First-principles data

Al2Li5Ca2 [P4/mmm] / DFT-HSE06 / calculated E_gap 0.00 eV
Al5Pt4Ta [P4/mmm] / DFT-HSE06 / calculated E_gap 0.00 eV
NiNa4O4 [C2/m] / DFT-PBEsol / cell volume per atom 13.0 Å³ per atom
AlGa2P3 [Cm] / PBEsol+D3(BJ) (remark: doubtful) / effective mass of electrons 0.28 mₑ
CrFrTe2 [R-3m] / MS2 / formation energy -0.64 eV per atom
Ag2CdSiS2Se2 [C2], -0.8% uniaxial strain along [010] / DFT-HSE06 / effective mass of electrons 0.18 mₑ
TaSc2Mg2 [I4/mmm] / PET-MAD-S 1.6 (machine-learned potential) / formation energy 0.02 eV per atom
Nb3V3Ge2Si [P-62m], P = 5 GPa / PBEsol+DMFT / largest long-lived d-shell local moment in the paramagnetic state 0.543 μB / largest instantaneous d-shell magnetic moment 1.929 μB / m*/m_band 1.417
WSrBa2O6 [C2/m], +0.75% (010) biaxial strain / DFT (LDA) / strain energy E_s 1.188 meV per atom / mean in-plane stress (negative in compression) 1.646 GPa
AlRu12Si3 [P4/mmm], in the Ni12AlSi3 lattice / DFT-r2SCAN / DOS near E_F (about ±0.4 eV) 1.012 states/eV per atom
ScPdGa [Pnma] / WC (remark: doubtful: it includes the strain energy of another functional's geometry) / formation energy -0.88 eV per atom
tetragonal perovskite strontium stannate, -1.2% axial strain in the [110] direction / DFT-PBEsol / cell volume per atom 13.2 Å³ per atom; vs experiment: unstrained SrSnO3 (Pnma): volume 13.07 Å³/atom (diffraction)